Simulation summary

Within PET-OMat-S (machine-learned potential), CdZn5Sb4 [No. 111] (remark: without LO-TO splitting) is found to have a maximum zone-center phonon frequency (no LO-TO splitting) of 157 cm⁻¹.

PtCoSi2 [No. 31] was studied in MACE-MPA-0 (machine-learned potential), where its cell volume per atom equals 13.5 Å3/atom.

WMo3S8 [No. 8] (under uniaxial strain of +1% in the [010] direction) was studied in HSE06@PBE (remark: doubtful: the k-points may have missed a band edge, or a crossing of bands), where its calculated VBM–CBM gap equals 1.30 eV.

Mn3Au2Al [No. 227] was studied in GGA-PBE, where its maximum spin magnetic moment on a single atom equals 3.820 μB.

Within GGA-PBEsol, AgIn4AuSn4 [No. 5] ((010) plane strained biaxially by +2.4%, remaining dimensions unchanged) is found to have an avg. NN distance rNN of 2.875 Å, a shortest Ag nearest-neighbour distance of 2.879 Å and a longest center-to-vertex distance in the Ag coordination polyhedron of 2.915 Å.

Ba2BiTaO6 [No. 38] was studied in LDA, where its calculated minimum direct energy gap equals 1.002 eV. When Ba2BiTaO6 (R-3) is measured, the band gap is 3.2 eV (film, 40 nm, optical absorption).

SnCSi2O8 [Imm2] was studied in MACE-MPA-0 (machine-learned potential), where its cell volume per atom equals 10.6 Å3/atom.

Ni3Sn3Sb [No. 8] ((100) plane strained biaxially by +1.5%, remaining dimensions unchanged) was studied in vdW-DF-C09, where its mean density of states in a window of roughly ±0.2 eV centred on EF equals 0.467 states/eV per atom, its strain energy Es equals 6.337 meV atom⁻¹ and its avg. in-plane stress (+ = tension) equals 3.568 GPa.